- orthorhombic Tb2Te3(010) slab (No. 70): r²SCAN+rVV10 (remark: 4f levels left out) semilocal electron affinity 4.37 eV, semilocal ionisation energy 5.15 eV
- Sr2Hf3O8 (C2/m), interstitial Ni: the study of a defect (r²SCAN, against HSE06's band edges) defect's formation energy in mid-gap, under the growth that favours it 1.49 eV, interstitial's formation energy in mid-gap, from its element 1.49 eV
- cubic V6IrSi (No. 210): DFT (r2SCAN) magnetic moment 0.00 μB per atom
- monoclinic LaYO2(O2) (No. 8), (11-1) facet: HSE06, as a correction to r²SCAN electron affinity by HSE06 0.82 eV, ionisation energy by HSE06 at the most stable face 6.25 eV
- 1T-ZrTe2 (P-3m1): optB86b-vdW formation energy -0.90 eV per atom; vs experiment: formation enthalpy -294.1 kJ/mol (powder, 298.15 K, fluorine combustion calorimetry)
- orthorhombic Ba4SnSiS8 (No. 26): hybrid DFT (HSE06) theoretical band gap 3.27 eV
- monoclinic Ga3AsTeSe2 (No. 8): r²SCAN+rVV10 volume 25.4 Å³ per atom
- InGa2Te3 (C2/m): vdW-DF3-opt2 formation energy -0.30 eV per atom
- orthorhombic LaLuO3 (No. 62): r²SCAN+rVV10 electrons' distance to the next band at their edge 0.22 eV, holes' least distance to the next band, among the states near their edge 0.00 eV, hole mass in the lightest direction 1.42 mₑ, hole mass in the heaviest direction 2.65 mₑ, distance from the holes' edge to the other spin's 0.00 eV, holes' distance to the next band at their edge 0.02 eV
- monoclinic LiMg3VO5 (No. 8): r²SCAN+U+rVV10 shear modulus 128 GPa, Young's modulus 306 GPa
- chalcopyrite ZnSnP2 (No. 122): r²SCAN+rVV10 magnetic moment 0.00 μB per atom
- LaAg2Si2 (I4/mmm): DFT (r2SCAN) theoretical band gap 0.00 eV